Calculated properties

GaB3P4 in P-43m by PBE+D3 (remark: doubtful: it includes the strain energy of another functional's geometry) -> energy of mixing from BP and GaP in the F-43m structure 222.2 meV/atom
tetragonal lead(II) titanate, P = 5 GPa by DFT (PBEsol) -> change in volume -5.992 %
AlBN2 in R3m by HSE03 -> calculated smallest direct gap 4.852 eV
cubic tripotassium bismuthide by DFT (r2SCAN) -> volume 39.8 Å³ per atom; vs measured: K3Bi (P63/mmc): volume 45.17 Å³/atom (diffraction)
SnAuCd2 in F-43m by DFT (PBEsol) -> lowest optical phonon at the zone centre (negative if imaginary) 41.80 cm⁻¹
Al2InP3 in Imm2, same cell size and shape as GaAl2P3 by HSE06@PBE -> calculated band gap 2.10 eV
AlB2-type titanium diboride in P6/mmm by DFT (PBEsol) -> lattice constant a 3.018 Å, lattice constant c 3.184 Å, density 4.595 g/cm³, mean distance to the nearest neighbour 1.948 Å, shortest distance from Ti to its first shell of neighbours 2.360 Å, longest distance from Ti to its first shell of neighbours 2.360 Å; vs measured: a = 3.027, c = 3.23 Å (polycrystal, X-ray diffractometry), density 4.5 g/cm³ (hexagonal, hP3)
Ge3Si in P3m1, (0001) in-plane biaxial strain of -3% by PBE+D3(BJ) -> energy relative to the unstrained cell 24.41 meV/atom, mean in-plane stress, positive in tension -6.239 GPa
AlRu2Si in P4/mmm, periodic 1/1 multilayer by DFT (PBEsol) -> resistivity from phonons at 300 K (in the basal plane) 6.421 μΩ cm, resistivity from phonons at 300 K (along c) 7.392 μΩ cm, electron-phonon coupling constant λ 0.313, electrons' mean free path at 300 K 15.98 nm
Al2PAs in P-4m2, +2% biaxial strain in the (001) plane by DFT (r2SCAN) -> volume 22.1 Å³ per atom
SnAuPd in I4/mmm by DFT (PBEsol) -> density 12.63 g/cm³, mean distance to the nearest neighbour 2.748 Å, lattice constant a 4.092 Å, lattice constant c 13.26 Å, mean distance from the Pd site to its 12 nearest neighbours 2.853 Å
wurtzite ZnTe in P63mc, +2.4% uniaxial strain along [0001] by hybrid DFT (HSE06) -> calculated band gap 2.14 eV; vs measured: ZnTe (P63mc): band gap 2.3 eV (nanostructure, micro-photoluminescence of single nanowires at room temperature)
NaCl-type strontium monoxide, P = 6 GPa by HSE06@PBE -> calculated band gap 5.00 eV; vs measured: SrO (Fm-3m) at ambient pressure: band gap 6.0 eV
hcp zinc metal in P63/mmc by WC -> volume 14.1 Å³ per atom; vs measured: volume 15.21 Å³/atom (diffraction)
Mg4TeSe3 in Cm by DFT (PBEsol) -> formation energy -1.10 eV per atom
wurtzite InN in P63mc by r²SCAN+D3(BJ) (remark: doubtful: the gap is so narrow that the bands may be crossed or inverted) -> calculated smallest direct gap 0.070 eV; vs measured: band gap 0.7 eV (300 K, direct)